Calculated properties

With HSE03, we obtain for a two-dimensional (2D) nanosheet of WMoS4 (on the lattice of WMoSe4) a theoretical direct band gap of 1.741 eV.
Calculations on alpha-GeTe (R3m) with HSE06 yield a theoretical direct band gap of 1.170 eV.
In the lab, unstrained MgTe (β, wurtzite, P63mc) shows a band gap of 3.49 eV (direct). With PBE+D3, we obtain for wurtzite MgTe (+2.4% uniaxial strain along [0001]) a theoretical direct band gap of 2.403 eV.
Calculations on monoclinic Al4PAs2Sb (Pm, #6) with HSE06 yield a theoretical direct band gap of 1.467 eV.
With r²SCAN+rVV10, we obtain for WMo3Se4Te4 (P3m1) a theoretical direct band gap of 0.966 eV.
Calculations on tetragonal YScGa4Al2N8 (I-4m2, #119) with PBEsol yield a theoretical direct band gap of 2.200 eV.
Measurements on Ga3P2Sb (alloy, F-43m) find a band gap of 1.7 eV (film, spectroscopic ellipsometry). Calculations on tetragonal Ga3P2Sb (I-4m2, #119) (-4.5% biaxial strain in the (110) plane, other dimensions held) with HSE06@PBE yield a theoretical direct band gap of 1.058 eV.
Calculations on trigonal MgCdSe2 (P3m1, #156) with HSE06@PBE yield a theoretical direct band gap of 2.113 eV.
With r²SCAN, we obtain for orthorhombic CaCo2O4 (Cmcm, #63) (-2.25% biaxial strain in the (001) plane) a theoretical direct band gap of 1.068 eV.
In experiments on Ga3AlN4 (alloy, P63mc), the band gap is 3.95 eV (film, 106 nm, 300 K, spectroscopic ellipsometry). Calculations on monoclinic Ga3AlN4 (Pm, #6) (at 16 GPa) with GW (G0W0@PBE) yield a theoretical direct band gap of 4.320 eV.
Calculations on tetragonal CsNaPb2Cl6 (P4/mmm, #123) with HSE06@PBE yield a theoretical direct band gap of 2.540 eV.
With PBEsol, we obtain for a two-dimensional (2D) nanosheet of WMoS2Se2 a theoretical direct band gap of 1.561 eV.
In experiments on GeO2 (rutile, P42/mnm), the band gap is 4.68 eV. Calculations on hexagonal GeO2 (P6322, #182) with TPSS yield a theoretical direct band gap of 3.487 eV.
Calculations on CuPt-ordered In2PAs (+1.5% biaxial strain in the (10-10) plane) with HSE06 yield a theoretical direct band gap of 0.583 eV.
Experiment gives Si (Fd-3m) a smallest direct gap of 3.4 eV (298 K, at Γ). With HSE03, we obtain for diamond cubic Si (Fd-3m, #227) a theoretical direct band gap of 3.156 eV.
Calculations on orthorhombic YCuTi2O6 (Pmn21, #31) with LDA+U yield a theoretical direct band gap of 1.359 eV.
Calculations on Cu2ZnSnS4 (I-42m) (-1.6% uniaxial strain along [001]) with LDA yield a theoretical direct band gap of 0.148 eV.
Calculations on monoclinic In4GeO8 (C2/m, #12) with LDA yield a theoretical direct band gap of 1.285 eV.
Calculations on orthorhombic HfZrTi2O8 (Pmm2, #25) (at 2.5 GPa) with PBE yield a theoretical direct band gap of 2.248 eV.
Calculations on In5P4As (Cm) with r²SCAN yield a theoretical direct band gap of 0.809 eV.
When In0.5Al0.5P (zincblende random alloy, F-43m) is measured, the smallest direct gap is 2.6 eV (film, low-temperature optical absorption). With HSE06, we obtain for InAlP2 (P-4m2) (+1% uniaxial strain along [110], other dimensions held) a theoretical direct band gap of 2.256 eV.
Calculations on hexagonal MoSeTe (P-6m2, #187) (+0.75% uniaxial strain along [1-100]) with GW (G0W0@PBE) yield a theoretical direct band gap of 0.969 eV.
Calculations on MgAl2O4 spinel (-1.5% biaxial strain in the (001) plane) with HSE06@PBE yield a theoretical direct band gap of 7.198 eV.
With HSE06@PBE, we obtain for Zr2O3S (Pmm2) a theoretical direct band gap of 3.394 eV.
With HSE06@PBE, we obtain for Hf2S3Se (P3m1) a theoretical direct band gap of 2.290 eV.
With PBE0, we obtain for monoclinic GeSiN2O (Cm, #8) a theoretical direct band gap of 5.818 eV.
Calculations on brownmillerite Sr2In2O5 (+1.6% uniaxial strain along [100], other dimensions held) with HSE06@PBE yield a theoretical direct band gap of 2.222 eV.
With PBE+D3(BJ), we obtain for orthorhombic CsSnClI2 (Pmmm, #47) (-1.5% uniaxial strain along [010]) a theoretical direct band gap of 1.744 eV.
Calculations on trigonal In2AlN3 (P3m1, #156) with PBE yield a theoretical direct band gap of 0.243 eV.
Calculations on tetragonal LaAgOS (I-4m2, #119) with HSE06 yield a theoretical direct band gap of 2.620 eV.
With HSE06@PBE, we obtain for rhombohedral Ge2STe (R3m, #160) (+0.5% biaxial strain in the (10-10) plane) a theoretical direct band gap of 0.531 eV.
With PBE0@PBE, we obtain for trigonal Lu2NAs (P3m1, #156) a theoretical direct band gap of 2.312 eV.